Computed values

HSE06@PBE predicts that the (001) facet of Sr2HfZrO6 (P21/c) (8.8 Å film) has a CBM depth below vacuum of 1.86 eV.

DFT (PBEsol) gives TeS3 (Im-3m) a density of states within about 0.2 eV of the Fermi energy of 0.598 states/eV per atom.

ADP (force field) gives the (311) facet of Ni (9.5 Å film) a surface formation energy of 2.34 J/m2. Measurements on Ni (Fm-3m) find a mean surface energy of 2.28 J/m² (solid-vapor surface).

DFT (PBE) predicts that the (100) facet of Y2BiO2 (I4/mmm) (3.9 Å film) has a surface formation energy of 0.79 J/m2.

DFT (LDA) predicts that Cl substituting for Se in 1T-PtSe2 (P-3m1) (1 in 18) has a density of states within about 0.4 eV of the Fermi energy of 0.318 states/eV per atom.

DFT (PBE) gives Al replacing Zn (site 4 of 4) in MgZn4O5 (R3m) (1 in 12) (remark: doubtful) a calculated largest energy gap near the Fermi level of 0.653 eV. Experimentally, Mg0.2Zn0.8O (wurtzite, P63mc) has a band gap of 3.58 eV (film, 300 K, UV-Vis transmittance and reflectance).

DFT (PBEsol) gives the (110) surface of BNbO4 (I41/amd) (4.4 Å film) a ⟨dNN⟩ of 1.581 angstrom, a film thickness measured between the outermost atomic centers of 3.987 angstrom and a closest atom–atom distance of 1.479 angstrom.

DFT (PBEsol) gives YSc3AlInN6 (Pmm2) a CBM effective mass of 0.35 m₀.

DFT (PBEsol) gives the (010) surface of NiP (Pbca) (10.3 Å film) a density of states within about 0.4 eV of the Fermi energy of 0.457 states/eV per atom.

MS2 predicts that a (001) film of ZrC (about 9 Å thick) has a WF of 3.93 eV.

DFT (r2SCAN) predicts that a neutral missing O atom (next to 1 Al and 2 Sc) in ScAl3O6 (Cm) (30-atom cell, from the pure elements) has an E_form of 6.90 eV.

DFT (PBE) gives the (10-10) facet of MoNbAs2 (P-3m1) (8.6 Å film) a surface formation energy of 1.36 J/m2.